crystal & symmetry & case & functional & volume [A^3/atom] & experiment \\
\hline
monoclinic PbSn$_2$Ca$_3$S$_6$ & No. 12 & - & r2SCAN & 24 & - \\
In4BAs2PSb2 & Cm & -0.8% biaxial strain in the (001) plane & r²SCAN+D3(BJ)-ATM & 26 & - \\
trigonal V$_3$Ti$_3$C$_2$N$_4$ & No. 156 & - & HSE06 & 9 & - \\
rhombohedral ordered Sn$_{0.25}$Si$_{0.75}$ & No. 160 & - & BLYP & 25 & - \\
tetragonal Sn$_2$CuAg & No. 123 & - & PET-MAD-S 1.6 (machine-learned potential) & 20 & - \\
Na2SnAs2 & P-3m1 & - & r2SCAN & 24 & - \\
tetragonal Ta$_2$HfN & No. 129 & at 4 GPa & PET-OMat-S (machine-learned potential) & 15 & - \\
orthorhombic ZnBeSeTe & No. 25 & uniaxial [001] strain of +1.5% & rMS-RPBEl & 23 & - \\
tetragonal AuRhTa$_2$ & No. 123 & - & BLYP & 17 & - \\
Hf3Ge3N8 & R-3m & - & SevenNet-0 (machine-learned potential) & 12 & - \\
trigonal CrAu$_2$O$_2$ & No. 164 & - & HISS & 13 & - \\
orthorhombic TiCu$_4$Te$_2$S$_2$ & No. 42 & - & HISS & 21 & - \\
HfWTi2Si4 & Pm & - & HISS+SOC & 15 & - \\
rhombohedral potassium hexafluorotantalate & No. 166 & - & PBEsol & 16 & - \\
trigonal CuAuLaCa & No. 156 & - & vdW-DF-C09 & 25 & - \\
face-centered cubic palladium & - & ε$_{biax}$ = +0.8% in the (110) plane & LAK & 16 & unstrained Pd (Fm-3m): volume 14.71 Å³/atom (diffraction) \\
orthorhombic ordered GeS$_{0.25}$Se$_{0.75}$ & No. 47 & - & SevenNet-0 (machine-learned potential) & 23 & - \\
cubic PtPdGe & No. 216 & - & SCAN & 16 & - \\
rhombohedral Sc$_2$SbAsO$_6$ & No. 160 & ε$_{biax}$ = +1.6% in the (10$\bar{1}$0) plane & r²SCAN-L & 15 & - \\
tetragonal ordered Hf$_{0.5}$Zr$_{1.5}$Pd & No. 99 & - & HISS & 20 & - \\
AlB2-type Ga$_2$Ba & - & - & HSE06 & 29 & - \\
rhombohedral ordered LiCdP$_{0.5}$As$_{0.5}$ & No. 160 & - & PBEsol & 19 & - \\
tetragonal Al$_2$AgNaS$_4$ & No. 82 & ε$_{biax}$ = -1% in the (001) plane & r²SCAN+D3(BJ) & 22 & - \\
CsCl3 & R-3m & - & r2SCAN & 50 & - \\
TiRu2 & Fd-3m & - & WC & 15 & - \\
rhombohedral AuLaO$_3$ & No. 167 & - & MACE-MPA-0 (machine-learned potential) & 14 & AuLaO3 (Pbcm): volume 15.02 Å³/atom (diffraction) \\
NiAs-type SnPt & No. 194 & ε$_{biax}$ = +0.75% in the (0001) plane & r2SCAN & 21 & unstrained SnPt (P63/mmc): volume 19.78 Å³/atom (diffraction) \\
monoclinic ordered CuScS$_{0.5}$Te$_{1.5}$ & No. 5 & ε$_{biax}$ = +1.5% in the (100) plane & HSE06 & 24 & - \\
monoclinic In$_6$Zn$_3$HfLa$_2$ & No. 12 & - & PET-MAD-S 1.6 (machine-learned potential) & 23 & - \\
β-KrF2 & P42/mnm & at 2 GPa & r²SCAN+rVV10 & 18 & - \\
monoclinic ordered Zr$_{0.5}$Ti$_{0.5}$Te$_2$ & No. 10 & at 1.5 GPa & HSE06+D3(BJ) & 25 & - \\
hexagonal V$_4$SiC$_2$P & No. 187 & - & r²SCAN+D3(BJ)-ATM & 11 & - \\